DFT results

compound & symmetry & case & expt. & theory & remark & result \\
\hline
Ag1 In1 Se3 Zr1 & P2$_1$/m & - & - & HSE06 hybrid DFT & - & theoretical minimum vertical band gap 1.079 eV \\
LuPb & Cmcm & - & - & DFT (PBEsol) & - & theoretical bandgap energy 0.00 eV \\
C1 O1 Ti2 & R3m & - & - & r2SCAN+D3(BJ) & - & formation energy from the elements -1.97 eV atom⁻¹ \\
Cu2 Li1 P1 Se4 & I$\bar{4}$2m & - & - & DFT (PBEsol) & doubtful & orientationally averaged effective hole mass (harmonic average) 0.511 m₀ \\
As1 Ga3 In1 Sb3 & P3m1 & - & - & DFT-LDA & - & average volume per atom 27.8 Å³ per atom \\
Ba3 Hf1 O9 Ti1 Zr1 & P3m1 & - & - & DFT (PBEsol) & - & isotropic shear modulus μ (Hill approximation) 104.5 GPa; E$_{VRH}$ 260.3 GPa; maximum zone-centre phonon frequency ω$_{max}$ of the modelled cell 787.1 cm^-1; Voigt-Reuss-Hill Poisson ratio ν$_{VRH}$ 0.245; longitudinal sound velocity v$_l$ (polycrystalline) 6.641 km/s; aggregate shear-wave velocity V$_S$ 3.860 km/s \\
Ca4Pd4ZnAg & C2/m & - & - & HSE06 hybrid DFT & - & theoretical bandgap energy 0.00 eV \\
Fe6 Ge1 Zn1 & P4/mmm & -0.8% biaxial strain in the (001) plane & - & DFT (PBEsol) & - & average volume per atom 11.5 Å³ per atom \\
Hg2Br3I & Cm & at 1 GPa & - & DFT-LDA & doubtful: it relaxed to a cell whose proportions differ from the given one's by over 8% & average volume per atom 28.4 Å³ per atom \\
Al3 As2 In2 P3 & R3m & - & - & DFT (PBEsol) & - & single-crystal elastic constant C13 40.06 GPa; single-crystal elastic constant C33 139.4 GPa; single-crystal elastic constant C44 31.76 GPa; Voigt-Reuss-Hill Poisson ratio ν$_{VRH}$ 0.283; Vickers hardness (empirical model) 5.527 GPa; longitudinal sound velocity v$_l$ (polycrystalline) 5.542 km/s \\
As1 Au1 Ca1 Sr1 & F$\bar{4}$3m & - & - & r2SCAN meta-GGA & - & single-crystal elastic constant C44 18.10 GPa; Voigt-Reuss-Hill Poisson ratio ν$_{VRH}$ 0.274; longitudinal sound velocity v$_l$ (polycrystalline) 3.671 km/s; aggregate shear-wave velocity V$_S$ 2.048 km/s; Debye temperature derived from elastic moduli 230.1 K \\
Ge6 Si1 Sn1 & I$\bar{4}$ & +3% biaxial strain in the (001) plane, other dimensions held & - & r2SCAN meta-GGA & - & lowest optical phonon frequency at Γ (imaginary shown as negative) 81.36 cm^-1 \\
Y2C3N6 & C2/m & -4.5% biaxial strain in the (001) plane & - & PET-OMAD-S (machine-learned potential) & without LO-TO splitting & ω$_{max}$(Γ) 2121 cm^-1 \\
Mg3 S5 Se1 Zn3 & P3m1 & - & - & PET-OMAD-S (machine-learned potential) & without LO-TO splitting & ω$_{max}$(Γ) 410 cm^-1 \\
Mo1 Se3 Ta1 Te1 & P3m1 & - & - & r2SCAN+D3(BJ) & - & N(E) within ~0.2 eV of E$_F$ 0.464 states/eV per atom \\
Cd2 Mg1 Se1 Te2 & Cm & - & - & DFT (PBEsol) & - & lowest optical phonon frequency at Γ (imaginary shown as negative) 37.49 cm^-1 \\
LiO (dilithium peroxide) & C2/m & -2.4% uniaxial strain along [010] & unstrained LiO (P63/mmc): optical gap 3.0 eV (powder, 295 K, UV/Vis diffuse reflectance) & HSE06 hybrid DFT & - & theoretical bandgap energy 4.84 eV \\
F6 Ni1 Pt1 & R$\bar{3}$ & -0.75% biaxial strain in the (10-10) plane & - & HSE06 hybrid DFT & - & largest on-site spin moment 1.802 μB; energy relative to the unstrained structure 0.402 meV/atom; avg. in-plane stress (+ = tension) -0.683 GPa \\
FeCd2Ag & P4/mmm & +2% biaxial strain in the (001) plane & - & DFT-LDA & - & N(E) within ~0.2 eV of E$_F$ 0.605 states/eV per atom; average band velocity magnitude at E$_F$ 4.912 10⁵ m/s; spin polarisation in the vicinity of the Fermi level -43.99 %; largest on-site spin moment 2.428 μB \\
Hf1 N6 Y4 Zr1 & C2/m & - & - & MACE-MPA-0 (machine-learned potential) & - & average volume per atom 13.7 Å³ per atom \\
Mg2 Ni1 Sc2 & I4/mmm & +2% biaxial strain in the (001) plane, other dimensions held & - & DFT (PBEsol) & - & lowest optical phonon frequency at Γ (imaginary shown as negative) 109.7 cm^-1 \\
Al3 B2 Ga2 P7 & R3m & - & - & GFN1-xTB (tight binding) & - & average volume per atom 19.1 Å³ per atom \\
GaAl4N2Sb3 & I-4m2 & - & - & TM & - & formation energy from the elements -0.13 eV atom⁻¹ \\
CaMgAgAlS4 & I-4 & - & - & evGW0@r2SCAN & - & theoretical bandgap energy 3.85 eV \\